Simulation summary

r²SCAN gives trigonal ordered Sn0.5Si0.5O2 [P312, No. 149] ((0001) in-plane biaxial strain of -1.5%) (remark: doubtful: the cell's symmetry or starting geometry may have kept it from a lower structure) a hole mass (harmonic mean over directions) of 1.492 m_e, an energy relative to the unstrained cell of 4.935 meV/atom and a mean in-plane stress, positive in tension of -2.505 GPa.
PBEsol gives trigonal ordered Hf0.5Zr0.5NiAuAl [P3m1, No. 156] a reflectance at 589 nm of 46.06 %, a refractive index at 589 nm of 3.658, an extinction coefficient at 589 nm of 2.331, a refractive index at 193 nm of 1.609 and an extinction coefficient at 193 nm of 2.156.
r²SCAN predicts that trigonal HfRuCl6 [P-31m, No. 162] (remark: doubtful) has a hole mass (harmonic mean over directions) of 8.684 m_e.
SevenNet-0 (machine-learned potential) gives triclinic PbBiAsO5 [P-1, No. 2] a volume of 17 Å³/atom.
PBEsol gives tetragonal MgIn2SiN4 [I-42m, No. 121] ((001) in-plane biaxial strain of +1.6%) a hole mass (harmonic mean over directions) of 0.876 m_e, an energy relative to the unstrained cell of 3.002 meV/atom and a mean in-plane stress, positive in tension of 2.356 GPa.
PBEsol0 gives trigonal Sc6AsN5 [P31m, No. 157] a theoretical band gap of 3.4 eV.
PET-OMat-S (machine-learned potential) predicts that cubic TiNbZn4 [F-43m, No. 216] has a formation energy of -0.2 eV/atom.
TASK predicts that orthorhombic bismuth trifluoride (BiF3) [Cmcm, No. 63] has an onset of strong absorption (10 per μm) of 7.160 eV, a reflectance at 589 nm of 6.938 %, a refractive index at 589 nm of 1.715, an extinction coefficient at 589 nm of 0.000, a refractive index at 193 nm of 2.127 and an extinction coefficient at 193 nm of 0.000. As measured, BiF3 (phase not stated) has a refractive index of 1.74 (at 589 nm).
MACE-MPA-0 (machine-learned potential) predicts that InBi [P4/nmm] (+2% uniaxial strain along [110]) has an energy relative to the unstrained cell of 0.901 meV/atom and a uniaxial stress, positive in tension of 0.460 GPa.
PBEsol predicts that orthorhombic PdSn4 [Ccce, No. 68] (+2% axial strain in the [100] direction) (remark: doubtful) has a density of states within about 0.2 eV of the Fermi level of 0.410 states/eV per atom.
PBEsol gives orthorhombic CuGa3 [Cmmm, No. 65] a density of states within about 0.2 eV of the Fermi level of 0.366 states/eV per atom and a mean Fermi velocity of 11.47 10⁵ m/s.
PET-MAD-S 1.6 (machine-learned potential) gives tetragonal GaAl4N2As3 [I-4m2, No. 119] (remark: without LO-TO splitting) a highest zone-center phonon of 582 cm-1.
PBEsol predicts that beta-Li3PO4 [Pmn21] (-3% uniaxial strain along [100], other dimensions held) has a theoretical smallest direct gap of 6.171 eV. Experiment gives unstrained Li3PO4 (γ, Pnma) a band gap of 8.0 eV (single crystal).
HSE06 gives WMo2Se4Te2 [P3m1] a theoretical smallest direct gap of 1.072 eV.
optB88-vdW predicts that monoclinic tin monosulfide (SnS) [P2_1/m, No. 11] has an electron effective mass of 0.21 m_e. When SnS (Pnma) is measured, the electron mass is 0.45 m_e (density-of-states, approximate).
MACE-MPA-0 (machine-learned potential) gives rhombohedral Cd7SSe4Te2 [R-3m, No. 166] an elastic constant C44 of 23.68 GPa, a Poisson's ratio (Hill average) of 0.318, a longitudinal speed of sound in a polycrystal of 3.452 km/s, a transverse speed of sound in a polycrystal of 1.784 km/s and an elastic Debye temperature of 204.2 K.
PBEsol gives monoclinic Y6GeTe3Se2 [C2/m, No. 12] a volume of 26 Å³/atom.
PET-OMat-S (machine-learned potential) predicts that monoclinic ordered Zr0.5Ti1.5Pd2InSb [C2, No. 5] has a volume of 20 Å³/atom.
PET-OMAD-S+D3(BJ) (machine-learned potential) gives C6H8N2O2 [P21/c] a volume of 8 Å³/atom. Experimentally, it has a volume of 8.64 Å³/atom (173 K, diffraction).
HSE06 predicts that monoclinic Na2ScSbS4 [P2/m, No. 10] (remark: doubtful) has a hole mass (harmonic mean over directions) of 0.735 m_e.
SCAN gives tetragonal ordered Si0.5Ge0.5S2 [I-4, No. 82] an electron effective mass of 1.05 m_e.
PET-MAD-S 1.6 (machine-learned potential) predicts that La3IrNi2Pb3 [P-62m] (-1.5% biaxial strain in the (0001) plane) has an energy relative to the unstrained cell of 3.930 meV/atom and a mean in-plane stress, positive in tension of -1.788 GPa.
rev-vdW-DF2 predicts that tetragonal MgInN [P4/nmm, No. 129] has a density of states within about 0.2 eV of the Fermi level of 0.589 states/eV per atom.
HSE06 gives In2AsSb [P4/nmm] (started as Pmmn) (remark: doubtful: it includes the strain energy of another functional's geometry) an energy relative to the P4/nmm structure of -0.02 meV/atom.
PBEsol predicts that hexagonal CoNiAg2 [P-6m2, No. 187] (remark: doubtful: two programs disagree under PBEsol) has a formation energy of 0.4 eV/atom.
PBEsol gives Sr2NiO3F [P4/nmm] a bulk modulus of 114 GPa.
r²SCAN gives tetragonal CsBe4As3 [P4/mmm, No. 123] (+1.5% axial strain in the [001] direction) a hole mass (harmonic mean over directions) of 0.283 m_e, an energy relative to the unstrained cell of 0.904 meV/atom and a uniaxial stress, positive in tension of 1.064 GPa.
PBE0 predicts that orthorhombic Cu2SiS2Te [Imm2, No. 44] (using the Cu2GeS2Te cell parameters) has a theoretical band gap of 2.2 eV.
HLE17 gives 6H-SiC [P63mc] (+1.5% shear strain between [1-100] and [11-20]) an onset of strong absorption (10 per μm) of 5.380 eV, a reflectance at 589 nm of 19.11 %, a refractive index at 589 nm of 2.554, an extinction coefficient at 589 nm of 0.000, a refractive index at 193 nm of 3.948 and an extinction coefficient at 193 nm of 0.891. Experimentally, unstrained SiC (α, 6H, P63mc) has a refractive index of 2.67.
vdW-DF-C09 gives rock-salt indium nitride [Fm-3m, No. 225] (pressure: 1 GPa) a density of states within about 0.2 eV of the Fermi level of 0.051 states/eV per atom, a shear modulus (Hill average) of 107.7 GPa, a Young's modulus (Hill average) of 267.6 GPa, an elastic constant C11 of 294.2 GPa, an elastic constant C12 of 112.7 GPa and an elastic constant C44 of 120.8 GPa.
HSE06 predicts that triclinic ordered CuIn0.5Al0.5SSe [P1, No. 1] (pressure: 1.5 GPa) has a lattice constant a of 5.551 Å, a lattice constant b of 5.554 Å, a lattice constant c of 6.755 Å, a density of 4.794 g/cm³, a mean distance to the nearest neighbour of 2.332 Å and a shortest distance from Al to its first shell of neighbours of 2.262 Å.
MS-B86bl gives tetragonal HfPtIn5 [P4/mmm, No. 123] a density of states within about 0.2 eV of the Fermi level of 0.410 states/eV per atom.